Computed values

r2SCAN meta-GGA gives Ca2Rh5B4 (Fmmm) a cell volume per atom of 14 Å³/atom. Experiment gives it a volume of 13.54 Å³/atom (diffraction). r2SCANh gives Rb3AsS3 (P213) a calculated band gap Eg of 3.5 eV.